{"formula": "K2Mg(CO3)2", "sg": "R-3m", "xc": "AM05", "a [Å]": 5.175, "lattice parameter c [Å]": 17.571, "lab value": "a = 5.154, c = 17.288 Å (single crystal, synchrotron single-crystal XRD)"}
{"formula": "calomel (HgCl)", "xc": "r²SCAN0", "remark": "without LO-TO splitting", "top zone-centre optical mode [cm-1]": 282, "lab value": "highest zone-centre phonon = 275 cm⁻¹ (Raman scattering)"}
{"formula": "Sm₂Ti₂O₅S₂", "sg": "I4/mmm", "xc": "HSE06", "a [Å]": 3.803, "lattice parameter c [Å]": 23.071, "lab value": "a = 3.819, c = 22.964 Å (diffraction)"}
{"formula": "NaCaB₅O₆(OH)₆·5H₂O", "sg": "P1̄", "xc": "rev-vdW-DF2", "volume per atom [Å^3/atom]": 8, "lab value": "volume = 8.61 Å³/atom (diffraction)"}